Calculated properties

crystal  space group  case  lab value  method  remark  computed VBM–CBM gap [eV]
Ti4CuAl5  P-6m2  -  -  r²SCAN+SOC  -  0.00
BaAs2  P21/m  on the lattice of CaAs2  -  HSEsol  -  0.00
K₃Au₂Br  P4/mmm  -  -  HSE12  -  0.41
Sr4Ti3O10  I4/mmm  +1.6% biaxial strain in the (110) plane  Sr4Ti3O10 (I4/mmm): band gap 3.39 eV (film, 49.3 nm, in the basal plane, ellipsometry and reflectivity)  DFT-PBEsol  -  1.80
LiLa₂CuO₂Se₂  P-4m2  same cell size and shape as LiLa₂CuO₂S₂  -  DFT-PBEsol  -  1.81
Zn5Cu3  P4/mmm  -  -  DFT-HSE06  -  0.00
OsGa₃  P4₂/mnm  +1.2% (001) biaxial strain  -  SCAN+rVV10  -  0.84
Mg₂Cd₅STe₆  R3m  -  -  DFT-r2SCAN  -  0.91
ZrVMo  Imma  -  -  SCAN  -  0.00
alpha-cristobalite SiO2  P41212  +3% uniaxial strain along [001], other dimensions held  unstrained SiO2 (amorphous, fused silica): band gap 8.9 eV  DFT-HSE06  -  7.36
Nb₂IrCo₃  R-3m  same cell size and shape as Zr₂IrCo₃  -  WC  -  0.00
PtSiP₂  P-4m2  same cell size and shape as NiSiP₂  -  HISS  -  0.00
AlPS3Se  P1  +1.6% biaxial strain in the (001) plane, other dimensions held  -  PBEsol0  -  3.83
ordered K₀.₅Na₀.₅TlI₂  P2/m  -  -  LAK  -  3.28
zinc-blende ZnSe  F-43m  -  band gap 2.82 eV (zincblende, 0 K)  DFT-HSE06  -  2.43
BaZnSi₃  I-4m2  -  -  DFT (LDA)  -  0.00
RbPtO₆I  P312  -0.8% (11-20) biaxial strain  -  DFT-HSE06  -  3.86
beta-TaNO  P21/c  +1.6% biaxial strain in the (010) plane, other dimensions held  unstrained TaNO (P21/c): band gap 2.5 eV  WC  -  1.93
Mg₂BN₂Br  C2/c  -  -  B3LYP  -  5.01
Ti3W5  Cmmm  -  -  HISS  -  0.00
Zr3N2  R-3m  at 4.5 GPa  -  SCAN+rVV10  -  0.00
Cu₂CdSnSe₃S  Cm  -  -  DFT-r2SCAN  doubtful: the gap is so narrow that the bands may be crossed or inverted  0.07
TiRu3  P63/mmc  -  -  HISS  -  0.00
monoclinic wolframite-type CuWO4  P2/c  +2% biaxial strain in the (010) plane  unstrained CuWO4 (P-1): band gap 2.3 eV  DFT-HSE06  not the ground state  3.06
BeS₂  Pa-3  -  -  DFT-HSE06  -  2.61
Cu₂CdSnTeS₃  Cm  -  -  WC  -  0.00
AgZnAsO4  I-4  +0.75% biaxial strain in the (001) plane  -  DFT-HSE06  -  2.82
ScZrN2  P4/mmm  -1% uniaxial strain along [110]  -  DFT-r2SCAN  -  0.00
ordered Mg₀.₅Cd₀.₅Se₀.₅S₀.₅  Pmm2  -1.5% (001) biaxial strain  -  HLE17  -  1.51
In7As6Sb  R3m  -  -  r²SCAN50+SOC  -  1.53
ScPtCd  I4mm  same cell size and shape as ScPtAu  -  DFT-HSE06  -  0.00
Ta3Ir  Pm-3n  -  band gap 0 eV (A15, a metal, no gap)  HISS+SOC  -  0.00